Computed values

formula & symmetry & system & functional & atomic volume [Å^3/atom] & experiment \\
\hline
RbRuS2 & C2/c & at 1.5 GPa & DFT-PBEsol & 23.6 & - \\
trigonal Zr$_3$Si$_5$C$_8$ & P3m1 & - & DFT-r2SCAN & 12.6 & - \\
wurtz-kesterite ZnCu$_2$SiS$_4$ & - & ε$_{biax}$ = -1.5% in the (001) plane & DFT-r2SCAN & 17.6 & unstrained ZnCu2SiS4 (Pmn21): volume 18.26 Å³/atom (296 K, diffraction) \\
CoRuSb$_{2}$Ti$_{2}$ & R3m, No. 160 & - & SevenNet-0 (machine-learned potential) & 18.4 & - \\
trigonal B$_6$PAs$_3$Sb$_2$ & P3m1 & - & DFT-r2SCAN & 14.8 & - \\
VC & P-6m2 & - & DFT-HSE06 & 9.1 & VC (Fm-3m): volume 9.14 Å³/atom (diffraction) \\
tetragonal Cu$_2$SrO$_2$ & I4$_1$/amd & ε$_{biax}$ = +2% in the (001) plane & DFT-r2SCAN & 15.0 & - \\
AgC4N3 & Ima2 & +1.6% biaxial strain in the (010) plane & r2SCAN+D3(BJ) & 14.9 & - \\
hexagonal Mg$_5$Eu & P6/mmm & - & DFT-PBEsol & 26.3 & Mg5Eu (P63/mmc): volume 28.07 Å³/atom (diffraction) \\
C30H12O4 & P-1 & at 8 GPa & r2SCAN+D3(BJ) & 7.5 & C30H12O4 (P-1) at ambient pressure: volume 9.88 Å³/atom (298 K, diffraction) \\
orthorhombic PtCoFeV & Pmmm & - & PET-OMat-S (machine-learned potential) & 12.6 & - \\
orthorhombic CuCoY$_4$S$_2$ & Amm2 & ε$_{biax}$ = +3% in the (001) plane & SevenNet-0 (machine-learned potential) & 21.9 & - \\
cubic Ru$_3$Cr & Pm$\bar{3}$m & uniaxial strain ε = +2.4% along [001] & DFT-r2SCAN & 13.2 & - \\
cubic perovskite NbNaO$_3$ & - & at a pressure of 8 GPa & DFT-PBEsol & 11.8 & NbNaO3 (Pm-3m) at ambient pressure: volume 12.24 Å³/atom (diffraction) \\
orthorhombic Cd$_2$GeSe$_4$ & Fmm2 & - & DFT-r2SCAN & 28.8 & - \\
hexagonal SrO & P6$_3$/mmc & ε$_{biax}$ = -1% in the (11$\bar{2}$0) plane & rigid-ion Morse (force field) & 17.0 & unstrained SrO (Fm-3m): volume 17.01 Å³/atom (diffraction) \\